Simulation summary

Within DFT (PBEsol), AgInGa4S4Se4 (P-42m) is found to have a calculated electronic band gap of 0.3 eV.
Within PET-OMAD-S (machine-learned potential), AuNb$_2$B$_2$ (No. 65) is found to have a G$_H$ of 101.4 GPa, a Hill Young's modulus E$_H$ of 260.8 GPa, a ν$_H$ of 0.286, a polycrystalline longitudinal elastic wave velocity v$_l$ of 5.626 km s⁻¹, a transverse wave speed c$_T$ in a polycrystalline solid of 3.081 km s⁻¹ and a θ$_D$^el of 439.8 K.
Within DFT-LDA, B$_2$Al$_2$PAs$_3$ (No. 8) is found to have a calculated electronic band gap of 0.4 eV.
Within DFT-LDA, Al$_2$Ga$_2$Te$_3$SSe$_2$ (No. 1) is found to have a calculated electronic band gap of 0.6 eV.
Within PET-MAD-S 1.6 (machine-learned potential), BeSrSbH (No. 156) (uniaxially strained by -1.5% along [0001]) is found to have a lowest optical phonon frequency at Γ (imaginary shown as negative) of 124.5 cm-1.
Within r2SCAN meta-GGA, CrNb$_5$ (No. 65) (remark: without LO-TO splitting) is found to have a highest-frequency Γ mode without LO–TO splitting of 245 cm-1.
Within r2SCAN meta-GGA, Al$_2$In$_5$Sb$_7$ (No. 160) (remark: without LO-TO splitting) is found to have a highest-frequency Γ mode without LO–TO splitting of 316 cm-1.
Within HSE06 hybrid DFT, Mg2Zn3S4Se (R3m) (on the lattice of Mg2Cd3S4Se) is found to have a calculated E$_g$ (direct) of 2.278 eV.
Cs3As (Fm-3m) was studied in PBEsol0, where its calculated electronic band gap equals 2.1 eV.
CrW$_3$ (No. 223) was studied in r2SCAN meta-GGA (remark: without LO-TO splitting), where its highest-frequency Γ mode without LO–TO splitting equals 284 cm-1.
Within WC, In$_2$Ti$_3$ (No. 166) is found to have a net magnetic moment μ of 0.3 μB per atom.
SiC (P3m1) (-3% uniaxial strain along [11-20]) was studied in Vashishta (force field) (remark: without LO-TO splitting), where its highest-frequency Γ mode without LO–TO splitting equals 1041 cm-1. Experiment gives unstrained SiC (3-layer polytype, F-43m) a highest zone-centre phonon of 795 cm⁻¹ (Raman).
Within PET-OMAD-S (machine-learned potential), AgNaS (No. 129) is found to have a G$_H$ of 21.65 GPa, a Hill Young's modulus E$_H$ of 56.10 GPa, a C$_{11}$ of 79.96 GPa, a C$_{12}$ of 23.73 GPa, a C$_{13}$ of 31.98 GPa and a C$_{33}$ of 76.99 GPa.
Within HSE06 hybrid DFT, PdCs$_2$H$_4$ (No. 136) (uniaxially strained by +3.6% along [001], zero transverse strain) is found to have a calculated E$_g$ (direct) of 4.137 eV.
TiNbSi4C6 (Pmm2) was studied in HISS, where its volume equals 11 Å³/atom.
Within PET-OMat-S+D3(BJ) (machine-learned potential), Li$_6$Br$_2$I$_3$Cl (No. 1) is found to have a volume of 26 Å³/atom.
Ru4Ni2Al3Ga3 (I4/mmm) was studied in optB86b-vdW (remark: doubtful: it includes the strain energy of another functional's geometry), where its formation energy per atom equals -0.5 eV per atom.
Ba2CdCaSe4 (P2/m) was studied in HSE06 hybrid DFT, where its calculated E$_g$ (direct) equals 2.287 eV.
Within DFT (PBEsol), SnCdCu$_2$SSe$_3$ (No. 8) (uniaxially strained by +2% along [010]) is found to have a lowest optical phonon frequency at Γ (imaginary shown as negative) of 48.59 cm-1.
YCd$_2$SbO$_6$ (No. 146) (lattice fixed to that of Cd$_2$YBiO$_6$) was studied in QSGW, where its calculated E$_g$ (direct) equals 4.192 eV.
Ru$_2$Mo$_3$Cr (No. 166) (+2.4% biaxial (11$\bar{2}$0) strain at constant perpendicular cell length) was studied in r²SCAN+SOC, where its calculated electronic band gap equals 0.0 eV.
Within HSEsol, CaZnAuAl (Cmc21) is found to have a D(E) averaged from about 0.2 eV below to about 0.2 eV above E$_F$ of 0.405 states/eV per atom.
WCoF$_6$ (No. 148) (lattice fixed to that of MnWF$_6$) was studied in DFT (PBEsol) (remark: without LO-TO splitting), where its highest-frequency Γ mode without LO–TO splitting equals 590 cm-1.
MoWTaP$_3$ (No. 146) was studied in r2SCAN meta-GGA, where its ρλ along the c-axis equals 8.414 10⁻¹⁶ Ω m².